compound & space group & case & method & remark & atomic volume [Å^3/atom] & experimental value \\
\hline
tetragonal La2TiAlS6 & P4/mmm & - & GGA-PBE & - & 20.8 & - \\
monoclinic ordered PtGe0.5Si0.5 & P21/m & +1% biaxial strain in the (010) plane & PET-OMat-S (machine-learned potential) & - & 16.2 & - \\
monoclinic ordered Sn0.5Ge0.5Se0.75Te0.25 & Pm & - & rev-vdW-DF2 & - & 26.7 & - \\
MoMnO4 & Cmmm & - & RPBE & doubtful & 11.2 & MoMnO4 (C2/m): volume 14.23 Å³/atom (diffraction) \\
orthorhombic ordered Cd0.5Mg0.5S0.75Te0.25 & Pmmm & at 8 GPa & CHGNet 0.3.0 (machine-learned potential) & - & 19.8 & - \\
wurtzite InP & P63mc & -1% biaxial strain in the (11-20) plane & PET-OMat-S+D3(BJ) (machine-learned potential) & - & 25.3 & unstrained InP (F-43m): volume 25.03 Å³/atom (diffraction) \\
rhombohedral InGaO3 & R3c & +1.6% biaxial strain in the (0001) plane & GGA-PBEsol & - & 11.2 & unstrained InGaO3 (P63/mmc): volume 11.42 Å³/atom (diffraction) \\
NaAgSe & P4/nmm & - & GGA-PBEsol & - & 22.8 & - \\
monoclinic GaPN2O & Cm & +1.5% biaxial strain in the (001) plane & GGA-PBEsol & - & 12.1 & - \\
cubic KMnF3 & - & - & PET-OMat-S (machine-learned potential) & - & 15.5 & volume 14.68 Å³/atom (240 K, diffraction) \\
Si4CGe3 & Amm2 & +1% uniaxial strain along [010] & GGA-PBEsol & - & 18.4 & - \\
cubic CuCoNi2 & F-43m & - & GGA-PBE & - & 11.2 & - \\
hexagonal MoSSe & P-6m2 & - & DFT-LDA & - & 18.2 & - \\
Mo3AlC2 MAX phase & - & -1.2% biaxial strain in the (0001) plane & GGA-PBEsol & - & 12.1 & - \\
cubic GeS & Fm-3m & - & r²SCAN & - & 19.5 & GeS (Pnma): volume 20.54 Å³/atom (diffraction) \\
Al12P6As3BiSb2 & P1 & - & GGA-PBE & - & 23.9 & - \\